Calculated properties

WZrSi2O8 in Pm, No. 6 by CHGNet 0.3.0 (machine-learned potential) -> shear modulus (Hill average) 76.20 GPa, Young's modulus (Hill average) 202.3 GPa, Poisson's ratio (Hill average) 0.327, longitudinal speed of sound in a polycrystal 6.935 km/s, transverse speed of sound in a polycrystal 3.514 km/s, elastic Debye temperature 539.0 K
BaMnAsBi in I4/mmm, No. 139 by GGA-PBEsol -> volume 27.2 Å³/atom
MgCdIn4O8 in F-43m, -3% uniaxial strain along [110] by SevenNet-0 (machine-learned potential) -> volume 13.8 Å³/atom
HfSiO4 in P-3m1, No. 164 by HSE -> theoretical smallest direct gap 5.336 eV
SnSi11 in P-4m2, No. 115, +3% (001) biaxial strain by GGA-PBEsol -> lowest optical phonon at the zone centre (negative if imaginary) 66.75 cm⁻¹
Li2ZrWO6 in R3, No. 146 by PET-OMat-S (machine-learned potential) (remark: without LO-TO splitting) -> top optical phonon 853 cm-1
Na2GeO3 in Cmc21, No. 36, -3% (001) biaxial strain by GGA-PBEsol -> volume 13.6 Å³/atom; vs experiment: unstrained Na2GeO3 (Cmc21): volume 13.83 Å³/atom (diffraction)
La3YO6 in P3m1, No. 156, ε_[1-100] = -3%, uniaxial by revPBE -> theoretical band gap 3.91 eV
cubic perovskite LaAlO3, -2% (001) biaxial strain by revPBE+D3(BJ) -> volume 10.5 Å³/atom; vs experiment: unstrained LaAlO3 (Pm-3m): volume 11.08 Å³/atom (diffraction)
bcc Sb by r²SCAN+D3(BJ) -> density of states within about 0.2 eV of the Fermi level 0.576 states/eV per atom, mean Fermi velocity 15.10 10⁵ m/s
HfZrO4 in P-4m2, No. 115 by GGA-PBEsol -> elastic constant C33 325.1 GPa, elastic constant C44 29.49 GPa
CdI2, sheet, +3% biaxial strain in its plane by HSE06@PBE -> theoretical band gap 3.50 eV